Q: What does hybrid DFT (HSE06) give for Tl2IBr in R-3m?
A: The computed least direct gap is 2.63 eV.

Q: What does DFT (r2SCAN) give for orthorhombic Ba2Cu2PdO5 in Cmmm?
A: The density is 6.28 g/cm³, the cohesive energy is 4.62 eV/atom and the states at Fermi level is 0.084 per eV per atom.

Task: estimate the DFT (r2SCAN) result for tetragonal LaCrO4 in I4_1/amd.
Answer: computed band gap 0.24 eV

Q: What does DFT (r2SCAN) give for orthorhombic Li2B2S5 in Cmcm?
A: The energy of formation is -0.82 eV per atom.

Q: What does r2SCAN+rVV10 give for tetragonal Sr2TaMoO6 in I4/m?
A: The net moment is 0.00 μB per atom.

Task: estimate the r2SCAN+rVV10 result for monoclinic Mg2CdSb2 in Cm.
Answer: shear modulus 15 GPa and Young's modulus 39 GPa

Task: estimate the DFT (r2SCAN) result for tetragonal Cr3GeN in P4/mbm (spin polarization neglected).
Answer: volume 10.9 Å³ per atom
Experiment gives Cr3GeN (P-421m) a volume of 11.59 Å³/atom (diffraction).

Task: estimate the B3LYP result for orthorhombic CsF3 in Pnnm.
Answer: computed least direct gap 4.80 eV and density 2.93 g/cm³

Task: estimate the r2SCAN+U result for high-temperature V3O5 in C2/c.
Answer: density 4.83 g/cm³
Measurements on V3O5 (P2/c) find a density of 4.73 g/cm³.

Task: estimate the DFT (r2SCAN) result for tetragonal V2Se in P4/nmm.
Answer: energy of formation -0.53 eV per atom

Task: estimate the DFT (r2SCAN) result for Ca3Sn in Pm-3m.
Answer: net moment 0.00 μB per atom

Task: estimate the PBEsol+DMFT at 600 K, paramagnetic result for MnIn2GaO6 in P-6m2 (double counting: following, kelvin: 600).
Answer: gap of the paramagnet by DMFT 1.1 eV, paramagnet's largest lasting local moment along one axis by DMFT 3.8 μB and largest instantaneous local moment along one axis by DMFT 3.93 μB

Task: estimate the hybrid DFT (HSE06) result for demicheleite-(Br) (BiSBr).
Answer: computed band gap 2.67 eV
In experiments on it, the band gap is 1.95 eV (experimental value quoted from Springer Materials).

Task: estimate the DFT (PBE) result for hexagonal Ti2SF in P-6m2.
Answer: net moment 0.00 μB per atom

Task: estimate the r2SCAN+rVV10 result for TlVMo3S8 in R-3m.
Answer: density 4.67 g/cm³, energy above competing phases 17 meV/atom and cohesive energy 4.80 eV/atom

Q: What does r2SCAN+rVV10 give for tetragonal ThOTe in P4/nmm?
A: The volume is 21.7 Å³ per atom.
Experimentally, it has a volume of 21.27 Å³/atom (100 K, diffraction).

Q: What does DFT (r2SCAN) give for ScTa3N4 in P63/mmc?
A: The energy of formation is -1.59 eV per atom.

Task: estimate the DFT (r2SCAN) result for RbNa2Mn3P3 in P4/nmm.
Answer: volume 21.4 Å³ per atom

Q: What does r2SCAN+D4 give for rhombohedral AsOF3 in R3m?
A: The density is 3.66 g/cm³.

Task: estimate the DFT (PBE) result for V2SnC MAX phase in P63/mmc.
Answer: net moment 0.00 μB per atom

Q: What does a study of an altermagnet's splitting in HSE06 (with r2SCAN+U's k-mesh correction) give for monoclinic FeVO4 in Cc (remark: from a coarse k-mesh)?
A: The mean altermagnetic splitting in HSE06 is 0.104 eV.

Q: What does DFT (PBE) give for Ba3Lu4O9 in R32?
A: The net moment is 0.00 μB per atom.

Task: estimate the r2SCAN+U+rVV10 result for trigonal BaCoO2 in P3_121.
Answer: volume 16.6 Å³ per atom
Measurements on BaCoO2 (P3121) find a volume of 16.62 Å³/atom (diffraction).

Q: What does r2SCAN+U give for monoclinic Li5Fe4O9 in C2/m?
A: The net moment is 0.06 μB per atom.